Calculations on HfTiV2O8 (Pm) (ε_biax = -2% in the (001) plane) with GGA-PBEsol yield a longest Hf–X distance (X = first-shell neighbor) of 2.105 Å. Calculations on TaNbO5 (P21/m) (+2.25% shear strain between [001] and [010]) with GGA-PBEsol yield an average electron effective mass of 0.58 m_e. Calculations on AuSn2 (Fm-3m) (using the AuIn2 cell parameters) with LDA yield an electronic DOS in a window of about ±0.2 eV centered on the Fermi energy of 0.498 states/eV per atom and a ⟨v_F⟩ of 9.901 10⁵ m/s. Calculations on TiCrN2 (P4/mmm) (ε_biax = +1.2% in the (110) plane) with GGA-PBEsol yield a magnetic moment per atom of 0.62 μB/atom. With LDA, we obtain for Sr2MoCrO6 (P4/mmm) (ε_biax = +2% in the (001) plane) (remark: not the ground state) a magnetic moment per atom of 0.22 μB/atom. Calculations on MnFeNi6 (Fm-3m) (ε_biax = -0.75% in the (001) plane) with MACE-MPA-0 (machine-learned potential) yield an average volume per atom of 11.2 Å³/atom. Calculations on Pb4SnSeTe4 (R3m) with GGA-PBE yield an E_f of -0.41 eV/atom. With GGA-PBEsol, we obtain for MnFe3Co4 (Cm) (ε_biax = +2.4% in the (001) plane) an average volume per atom of 11.3 Å³/atom. Calculations on Ce3TiO8 (C2/m) with MACE-MPA-0+D3(BJ) (machine-learned potential) (remark: without LO-TO splitting) yield a highest-frequency Γ mode without LO–TO splitting of 571 cm-1. With LDA, we obtain for Co3Sn2S2 (R-3m) (-3% biaxial strain in the (11-20) plane, other dimensions held) a computed electronic band gap of 0.00 eV. As measured, unstrained Co3Sn2S2 (R-3m) has a band gap of 0 eV (metallic, no gap). With GGA-PBEsol, we obtain for SnWO5 (C2) a hole conductivity effective mass (directional harmonic mean) of 3.030 m_e. Calculations on Ga3ScO6 (R32) with r²SCAN yield a density of 5.724 g/cm^3, a mean nearest-neighbour (NN) spacing of 1.955 Å, a unit cell dimension a of 5.069 Å and a c-axis lattice parameter of 27.39 Å. Calculations on β-BiF3 ((001) plane strained biaxially by +2%, remaining dimensions unchanged) with PET-OMAD-S+D3(BJ) (machine-learned potential) yield a strain energy of 6.876 meV/atom and a mean biaxial stress (tension positive) of 3.712 GPa. With GFN1-xTB (tight binding), we obtain for SnSi11 (Cm) (-0.75% uniaxial strain along [001]) (remark: doubtful) an average electron effective mass of 0.40 m_e. With PET-MAD-S 1.6 (machine-learned potential), we obtain for zinc-blende SiGe a bulk modulus B_0 of 78 GPa. Calculations on MgB2ZrO6 (R-3) (using the MgB2TiO6 cell parameters) with GGA-PBEsol (remark: without LO-TO splitting) yield a highest-frequency Γ mode without LO–TO splitting of 1279 cm-1. With GGA-PBE, we obtain for Sn2GeSi (Pmm2) (-1% [001] uniaxial strain) an average volume per atom of 28.7 Å³/atom. Calculations on HfMo2SnO8 (P-4m2) with MACE-MPA-0 (machine-learned potential) yield an average volume per atom of 10.9 Å³/atom. Calculations on WSSe (P-3m1) (ε_biax = -2.4% in the (0001) plane) with PBE+D3(BJ) yield a lattice strain perpendicular to the (0001) planes of 0.875 %. Calculations on MnFe2Ni3 (P2/m) (ε_biax = +2% in the (001) plane) with MACE-MPA-0 (machine-learned potential) yield a strain energy of 9.492 meV/atom and a mean biaxial stress (tension positive) of 6.275 GPa. With GGA-PBEsol, we obtain for MgZn3O4 (P3m1) (+2% uniaxial strain along [0001]) an average volume per atom of 11.9 Å³/atom. Calculations on a two-dimensional (2D) nanosheet of Ga2SeS with PBE0@PBE (remark: doubtful) yield an E_vac − E_CBM of 3.44 eV. With revPBE, we obtain for TiBiFe2O6 (R3) an electronic DOS in a window of about ±0.2 eV centered on the Fermi energy of 0.730 states/eV per atom, an electron spin polarization in an energy window around E_F of 19.98 % and a maximum spin magnetic moment on a single atom of 3.560 Bohr magnetons. With GGA-PBE, we obtain for W2N (P-31m) (ε_biax = +2% in the (0001) plane) a unit cell dimension a of 5.285 Å, a c-axis lattice parameter of 4.714 Å, a density of 16.68 g/cm^3, a mean nearest-neighbour (NN) spacing of 2.093 Å, a shortest W–X distance (X in the first shell) of 2.079 Å and a longest W–X distance (X = first-shell neighbor) of 2.139 Å. Experiment gives unstrained W2N (cubic, Fm-3m) a density of 17.7 g/cm³.